beta-CuCNS [R3m, rhombohedral], Nb on the Cu site, 1-in-8 replacement | SCAN0 (remark: doubtful) | calculated widest gap in the density of states around E_F 2.142 eV; vs lab value: undoped CuCNS (beta, hexagonal (rhombohedral), R3m): band gap = 3.6 eV (powder, UV-visible absorption)
rhombohedral BaVF6 [R-3m, rhombohedral], In on the vanadium site, 25% In-doped | AM05 | calculated widest gap in the density of states around E_F 2.585 eV | calculated E_gap (HOMO-LUMO) 0.000 eV
monoclinic zinc tungstate (ZnWO4) [P2/c, monoclinic], Sn on the Zn site, 1-in-4 replacement | LDA | calculated widest gap in the density of states around E_F 1.441 eV | calculated E_gap (HOMO-LUMO) 1.290 eV
orthorhombic copper(I) dicyanamide (CuC2N3) [Cmcm, orthorhombic] | HISS | calculated widest gap in the density of states around E_F 3.977 eV | calculated E_gap (HOMO-LUMO) 3.977 eV
MgZn7O8 [I-42m], neutral Li interstitial, 32-atom cell | PBEsol | calculated widest gap in the density of states around E_F 0.866 eV | calculated E_gap (HOMO-LUMO) 0.000 eV
monoclinic MgLa2TiO6 [C2/m, monoclinic], N on the O site (5-fold site), 1-in-18 replacement | DD-r²SCANH (remark: doubtful) | calculated widest gap in the density of states around E_F 2.767 eV
rhombohedral bismuth ferrite [R3c, rhombohedral] | r²SCAN+rVV10 | calculated widest gap in the density of states around E_F 1.886 eV | calculated E_gap (HOMO-LUMO) 1.886 eV
hexagonal SrAs [P-6m2, hexagonal] | HSE06 | calculated widest gap in the density of states around E_F 0.625 eV | calculated E_gap (HOMO-LUMO) 0.625 eV
Na2LiScCl6 [R3], neutral Sc vacancy, 40-atom cell | DD-RSH-CAM (remark: doubtful) | calculated widest gap in the density of states around E_F 4.830 eV
HfTiS4, Nb substituting for Hf in a sheet, 1 in 6 | HSE06 | calculated widest gap in the density of states around E_F 0.940 eV | calculated E_gap (HOMO-LUMO) 0.000 eV
scheelite-type CaMoO4 [I41/a], Pd substituting for Mo, 1 in 4 | B1WC (remark: doubtful) | calculated widest gap in the density of states around E_F 2.135 eV; vs lab value: undoped CaMoO4 (I41/a): band gap = 3.87 eV (powder, optical band gap)
monoclinic CaYO2Cl [C2/m, monoclinic] | HISS | calculated widest gap in the density of states around E_F 6.293 eV | calculated E_gap (HOMO-LUMO) 6.293 eV
monoclinic CaCoF5 [C2/c, monoclinic] | M05-2X (remark: not the ground state) | calculated widest gap in the density of states around E_F 9.283 eV | calculated E_gap (HOMO-LUMO) 9.283 eV | largest local magnetic moment (spin contribution) 3.484 Bohr magnetons
rhombohedral LaY2LuO6 [R3, rhombohedral] | HSE06 | calculated widest gap in the density of states around E_F 5.791 eV | calculated E_gap (HOMO-LUMO) 5.791 eV
cubic Ba2UMnO6 [Fm-3m, cubic], W on the U site, 1-in-4 replacement | HSE06 (remark: doubtful) | calculated widest gap in the density of states around E_F 1.440 eV
monoclinic MgZn5S5Se [Pm, monoclinic], neutral vacancy on the S sublattice (site 5 of 5), 24-site supercell | r²SCAN+D4 | calculated widest gap in the density of states around E_F 2.113 eV | calculated E_gap (HOMO-LUMO) 2.113 eV
monoclinic MgCd4SeTe4 [Cm, monoclinic], Sb on the Te site (site 1 of 4), 1-in-12 replacement | LDA | calculated widest gap in the density of states around E_F 0.493 eV | calculated E_gap (HOMO-LUMO) 0.000 eV
monoclinic Cu2ZnSiS2Te2 [C2, monoclinic], Br on the S site, 1-in-8 replacement | HSE06 | calculated widest gap in the density of states around E_F 0.783 eV | calculated E_gap (HOMO-LUMO) 0.000 eV
tetragonal ordered Mo0.5W0.5O3 [P4mm, tetragonal], neutral vacancy on the Mo sublattice, 32-site supercell | HSEsol (remark: doubtful: the cell's symmetry or starting geometry may have kept it from a lower structure) | calculated widest gap in the density of states around E_F 0.980 eV | calculated E_gap (HOMO-LUMO) 0.158 eV
orthorhombic B6N5P [Pmm2, orthorhombic] | HSE06 | calculated widest gap in the density of states around E_F 1.268 eV | calculated E_gap (HOMO-LUMO) 1.268 eV
trigonal NbVI6 [P-31m, trigonal], neutral vanadium interstitial, 24-site supercell | r²SCAN0 (remark: doubtful) | calculated widest gap in the density of states around E_F 1.542 eV | calculated E_gap (HOMO-LUMO) 1.542 eV
α-arsenic tritelluride, Ta on the As site (6-fold site), 1-in-12 replacement | r2SCAN (remark: doubtful: the moment doesn't fit the electron count, so bands are partly filled on this k-mesh) | calculated widest gap in the density of states around E_F 0.338 eV | calculated E_gap (HOMO-LUMO) 0.000 eV; vs lab value: undoped As2Te3 (monoclinic, C2/m): band gap = 1.0 eV (0 K)
orthorhombic InGaPAs [Pmm2, orthorhombic] | r2SCAN | calculated widest gap in the density of states around E_F 0.786 eV | calculated E_gap (HOMO-LUMO) 0.786 eV
Li2SnGeS4 [Cm], neutral S vacancy (site 1 of 3), 32-atom cell | r²SCAN0 | calculated widest gap in the density of states around E_F 3.286 eV | calculated E_gap (HOMO-LUMO) 3.286 eV